With DFT (PBEsol), we obtain for W2Ru6AlGa3 (I4mm) a calculated bandgap energy of 0.00 eV.
With TASK, we obtain for Al₂Ru (Fddd) ((001)-plane biaxial strain: -1%) a calculated bandgap energy of 0.19 eV. Measurements on unstrained Al2Ru (Fddd) find a band gap of 0.3 eV (polycrystal, 95% dense, Arrhenius fit of resistivity above 500 K).
Calculations on CuAlSeTe (I212121) with HSE06 hybrid DFT yield a calculated bandgap energy of 1.82 eV.
Calculations on AuRb₄I₃ (Cmmm) with HLE17 yield a calculated bandgap energy of 3.97 eV.
Calculations on Ir₂HfY (P4/mmm) with HSEsol yield a calculated bandgap energy of 0.00 eV.
Calculations on Ga2BP3 (Imm2) with HISS yield a calculated bandgap energy of 1.85 eV.
With HSE06 hybrid DFT, we obtain for MnFeZn4 (P4/mmm) (+1.6% uniaxial strain along [100], other dimensions held) a calculated bandgap energy of 0.00 eV.
With r²SCAN-L, we obtain for Ta2WMo3 (P4/mmm) a calculated bandgap energy of 0.00 eV.
With SCAN+rVV10, we obtain for Al₃Mn₄Si (P4/mmm) ((001)-plane biaxial strain: +0.75%) a calculated bandgap energy of 0.00 eV.
With HISS, we obtain for FeSi-type RuSi (under uniaxial strain of +3% in the [001] direction, other dimensions fixed) a calculated bandgap energy of 0.87 eV. As measured, unstrained RuSi (P213) has a band gap of 0.26 eV (electrical transport).
Calculations on AlN (R3m) (at 5 GPa) with r²SCAN0 yield a calculated bandgap energy of 6.31 eV. Experimentally, AlN (P63mc) at ambient pressure has a band gap of 6.02 eV.
Calculations on AlGaInSb₃ (Cm) with HSE06 hybrid DFT yield a calculated bandgap energy of 0.95 eV.